{"compound": "N2VZr", "space_group": "P4/mmm", "system": "uniaxial strain ε = +1.5% along [110]", "method": "DFT (PBEsol)", "volume [Å3/atom]": 10}
{"compound": "Mo7N8Nb", "space_group": "P3m1", "method": "SevenNet-l3i5 (machine-learned potential)", "volume [Å3/atom]": 10}
{"compound": "SSe5Zn6", "space_group": "Cm", "method": "Stillinger-Weber (force field)", "volume [Å3/atom]": 22}
{"compound": "Mn6Mo6P7", "space_group": "P-6", "method": "DFT (PBE)", "volume [Å3/atom]": 13}
{"compound": "In2GaAlSe6", "space_group": "Cm", "method": "DFT (PBEsol)", "volume [Å3/atom]": 24}
{"compound": "ZrVSi2", "space_group": "Pmc21", "method": "DFT (PBE)", "volume [Å3/atom]": 16}
{"compound": "CdPbTe2", "space_group": "R-3m", "system": "biaxially strained by +0.75% in the (0001) plane", "method": "DFT (PBEsol)", "volume [Å3/atom]": 30}
{"compound": "O6Si2Zr", "space_group": "C222", "system": "uniaxial strain ε = +2% along [100]", "method": "PET-OMAD-S (machine-learned potential)", "volume [Å3/atom]": 17}
{"compound": "ordered Hf0.375Zr0.625N", "space_group": "P-6m2", "system": "uniaxial strain ε = +0.75% along [0001]", "method": "DFT-LDA", "volume [Å3/atom]": 11}
{"compound": "W3MoS2Se6", "space_group": "P3m1", "system": "+2.4% uniaxial strain along [11-20]", "method": "PET-OMat-S+D3(BJ) (machine-learned potential)", "volume [Å3/atom]": 20}
{"compound": "AgMo", "space_group": "Cmmm", "system": "uniaxial strain ε = +1% along [001]", "method": "DFT-LDA", "volume [Å3/atom]": 16}
{"compound": "TiW", "space_group": "Cmmm", "system": "biaxially strained by -2% in the (001) plane", "method": "DFT (PBEsol)", "volume [Å3/atom]": 15}
{"compound": "BN2Sc", "space_group": "P-6m2", "method": "r²SCAN+rVV10", "volume [Å3/atom]": 15}
{"compound": "Pb2Pd", "space_group": "I4/mcm", "system": "biaxially strained by +1% in the (001) plane", "method": "DFT (PBE)", "volume [Å3/atom]": 25, "measured": "unstrained Pb2Pd (I4/mcm): volume = 22.95 Å³/atom (diffraction)"}
{"compound": "trirutile MgO6Ta2", "system": "uniaxial strain ε = +1.6% along [001]", "method": "SevenNet-0 (machine-learned potential)", "volume [Å3/atom]": 12, "measured": "unstrained MgO6Ta2 (P42/mnm): volume = 11.38 Å³/atom (diffraction)"}
{"compound": "Ge2BiSb3Te8", "space_group": "Cm", "method": "rev-vdW-DF2", "volume [Å3/atom]": 32}